First-principles data

Calculations on Y2Ru5SnB2 (yttrium ruthenium tin boride) (P4/mbm) with DFT-r2SCAN yield a field gradient Vzz (Y) of 10.0 ×10²¹ V/m², a field gradient's asymmetry (Y) of 0.61, a field gradient Vzz (Sn) of 12.5 ×10²¹ V/m², a field gradient's asymmetry (Sn) of 0.00, a field gradient Vzz (B) of -0.14 ×10²¹ V/m² and a field gradient's asymmetry (B) of 0.86. Calculations on Sb4O5Br2 (P2_1/c) with DFT-r2SCAN yield a field gradient Vzz (Br) of 12.8 ×10²¹ V/m², a field gradient's asymmetry (Br) of 0.37, a quadrupole coupling size (Br) of 95.8 MHz and a highest NQR line (Br) of 49.0 MHz. With DFT-r2SCAN, we obtain for the Sc-Au-Al compound ScAuAl2 (Cmcm) a field gradient Vzz (Sc) of 2.05 ×10²¹ V/m², a field gradient's asymmetry (Sc) of 0.83, a quadrupole coupling size (Sc) of 10.9 MHz, a highest NQR line (Sc) of 2.17 MHz, a field gradient Vzz (Al) of 0.77 ×10²¹ V/m² and a field gradient's asymmetry (Al) of 0.22. With DFT-r2SCAN, we obtain for the Sc-Ag-Ga compound Sc4AgGa3 (P4/mmm) a field gradient Vzz (Sc) of 0.29 ×10²¹ V/m², a field gradient's asymmetry (Sc) of 0.50, a quadrupole coupling size (Sc) of 1.54 MHz, a highest NQR line (Sc) of 0.322 MHz, a field gradient Vzz (Ag) of 0.06 ×10²¹ V/m² and a field gradient's asymmetry (Ag) of 0.00. Calculations on C15H14N4O (P2_1) with r2SCAN+rVV10 yield a field gradient Vzz (O) of 17.2 ×10²¹ V/m², a field gradient's asymmetry (O) of 0.70, a quadrupole coupling size (O) of 10.7 MHz and a highest NQR line (O) of 2.96 MHz. Calculations on AgIn2SbTe2 (Cmc21) with r2SCAN+rVV10 yield a field gradient Vzz (Sb) of -30.5 ×10²¹ V/m², a field gradient's asymmetry (Sb) of 0.29, a quadrupole coupling size (Sb) of 401 MHz, a highest NQR line (Sb) of 118 MHz, a field gradient Vzz (Te) of -19.5 ×10²¹ V/m² and a field gradient's asymmetry (Te) of 0.23. Calculations on ZrPdAl (P63/mmc) with DFT-r2SCAN yield a field gradient Vzz (Zr) of 3.23 ×10²¹ V/m², a field gradient's asymmetry (Zr) of 0.00, a quadrupole coupling size (Zr) of 13.7 MHz, a highest NQR line (Zr) of 4.12 MHz, a field gradient Vzz (Pd) of 6.93 ×10²¹ V/m² and a field gradient's asymmetry (Pd) of 0.00. With DFT-r2SCAN, we obtain for Ti6SnSb (titanium tin antimonide) (Amm2) a field gradient Vzz (Sn) of 2.87 ×10²¹ V/m², a field gradient's asymmetry (Sn) of 0.67, a field gradient Vzz (Sb) of 3.67 ×10²¹ V/m², a field gradient's asymmetry (Sb) of 0.55, a quadrupole coupling size (Sb) of 48.2 MHz and a highest NQR line (Sb) of 13.7 MHz. Calculations on Bi3AlSe6 (Cmc21) with r2SCAN+rVV10 yield a field gradient Vzz (Al) of -1.12 ×10²¹ V/m², a field gradient's asymmetry (Al) of 0.04, a quadrupole coupling size (Al) of 3.96 MHz and a highest NQR line (Al) of 1.19 MHz. With DFT-r2SCAN, we obtain for the V-W-Mo compound VW2Mo2 (C2/m) a field gradient Vzz (Mo) of 0.65 ×10²¹ V/m², a field gradient's asymmetry (Mo) of 0.43, a quadrupole coupling size (Mo) of 0.343 MHz and a highest NQR line (Mo) of 0.100 MHz. Calculations on Hf2Zr4Sn3C3 (hafnium zirconium tin carbide) (C2/c) with DFT-r2SCAN yield a field gradient Vzz (Hf) of 9.29 ×10²¹ V/m², a field gradient's asymmetry (Hf) of 0.02, a quadrupole coupling size (Hf) of 757 MHz and a highest NQR line (Hf) of 162 MHz. Calculations on the Co-Rh-Zn compound CoRh2Zn (P4/mmm) with DFT-r2SCAN yield a field gradient Vzz (Zn) of -0.76 ×10²¹ V/m², a field gradient's asymmetry (Zn) of 0.00, a quadrupole coupling size (Zn) of 2.25 MHz and a highest NQR line (Zn) of 0.674 MHz. Calculations on lanthanum fluoride (P-3c1) with DFT-r2SCAN yield a field gradient Vzz (La) of -3.43 ×10²¹ V/m², a field gradient's asymmetry (La) of 0.83, a quadrupole coupling size (La) of 17.1 MHz and a highest NQR line (La) of 3.39 MHz. Measurements on LaF3 (P-3c1) find a field gradient asymmetry of 0.82 (for La, by nuclear magnetic resonance, on a powder) and a quadrupole coupling of 15.9 MHz (for La, for ¹³⁹La, by nuclear magnetic resonance, on a powder). Calculations on La2IrZnC (lanthanum iridium zinc carbide) (P4/mmm) with DFT-r2SCAN yield a field gradient Vzz (La) of -26.9 ×10²¹ V/m², a field gradient's asymmetry (La) of 0.44, a quadrupole coupling size (La) of 134 MHz, a highest NQR line (La) of 28.2 MHz, a field gradient Vzz (Zn) of -3.10 ×10²¹ V/m² and a field gradient's asymmetry (Zn) of 0.00. With DFT-r2SCAN, we obtain for the Ta-Co-Ru compound Ta2Co3Ru (P6_3/mmc) a field gradient Vzz (Ta) of -1.06 ×10²¹ V/m², a field gradient's asymmetry (Ta) of 0.27, a quadrupole coupling size (Ta) of 80.9 MHz, a highest NQR line (Ta) of 17.2 MHz, a field gradient Vzz (Co) of 2.25 ×10²¹ V/m² and a field gradient's asymmetry (Co) of 0.14. With DFT-r2SCAN, we obtain for the Ba-Ca-Mg compound BaCa7Mg5 (Imm2) a field gradient Vzz (Ba) of 2.92 ×10²¹ V/m², a field gradient's asymmetry (Ba) of 0.65, a quadrupole coupling size (Ba) of 16.7 MHz and a highest NQR line (Ba) of 8.90 MHz. With r2SCAN+U, we obtain for manganese chromate (P2_1/c) a field gradient Vzz (Mn) of 2.51 ×10²¹ V/m², a field gradient's asymmetry (Mn) of 0.72, a quadrupole coupling size (Mn) of 20.0 MHz, a highest NQR line (Mn) of 5.55 MHz, a field gradient Vzz (Cr) of -1.62 ×10²¹ V/m² and a field gradient's asymmetry (Cr) of 0.53. Calculations on NbI3BrCl (P-1) with r2SCAN+rVV10 yield a field gradient Vzz (Nb) of -9.77 ×10²¹ V/m², a field gradient's asymmetry (Nb) of 0.31, a quadrupole coupling size (Nb) of 75.6 MHz, a highest NQR line (Nb) of 12.5 MHz, a field gradient Vzz (Br) of 13.5 ×10²¹ V/m² and a field gradient's asymmetry (Br) of 0.17. With DFT-r2SCAN, we obtain for AuScSnS3 (gold scandium tin sulfide) (Cmcm) a field gradient Vzz (Sc) of 2.27 ×10²¹ V/m², a field gradient's asymmetry (Sc) of 0.08, a quadrupole coupling size (Sc) of 12.1 MHz, a highest NQR line (Sc) of 2.58 MHz, a field gradient Vzz (Sn) of 13.1 ×10²¹ V/m² and a field gradient's asymmetry (Sn) of 0.71. With r2SCAN+U, we obtain for LaCuNb2O7Br (P4/mmm) a field gradient Vzz (La) of 3.06 ×10²¹ V/m², a field gradient's asymmetry (La) of 0.00, a quadrupole coupling size (La) of 15.3 MHz, a highest NQR line (La) of 3.27 MHz, a field gradient Vzz (Cu) of 11.5 ×10²¹ V/m² and a field gradient's asymmetry (Cu) of 0.04. With r2SCAN+rVV10, we obtain for Cs2AgU2S6 (cesium silver uranium sulfide) (C2/m) a field gradient Vzz (Cs) of -13.8 ×10²¹ V/m², a field gradient's asymmetry (Cs) of 0.22, a quadrupole coupling size (Cs) of 1.15 MHz, a highest NQR line (Cs) of 0.245 MHz, a field gradient Vzz (Ag) of 2.83 ×10²¹ V/m² and a field gradient's asymmetry (Ag) of 0.19. Calculations on the Ca-Zr-Pd compound Ca3ZrPd4 (P4/mmm) with DFT-r2SCAN yield a field gradient Vzz (Zr) of 5.26 ×10²¹ V/m², a field gradient's asymmetry (Zr) of 0.00, a quadrupole coupling size (Zr) of 22.4 MHz and a highest NQR line (Zr) of 6.71 MHz. With r2SCAN+rVV10, we obtain for CsLuHgTe3 (cesium lutetium mercury telluride) (Cmcm) a field gradient Vzz (Cs) of 4.19 ×10²¹ V/m², a field gradient's asymmetry (Cs) of 0.05, a quadrupole coupling size (Cs) of 0.348 MHz, a highest NQR line (Cs) of 0.074 MHz, a field gradient Vzz (Lu) of 10.4 ×10²¹ V/m² and a field gradient's asymmetry (Lu) of 0.24. With DFT-r2SCAN, we obtain for the Nd-Mg-Sn compound NdMgSn (I4/mmm) a field gradient Vzz (Mg) of 0.39 ×10²¹ V/m², a field gradient's asymmetry (Mg) of 0.89, a quadrupole coupling size (Mg) of 1.90 MHz, a highest NQR line (Mg) of 0.511 MHz, a field gradient Vzz (Sn) of 6.89 ×10²¹ V/m² and a field gradient's asymmetry (Sn) of 0.00.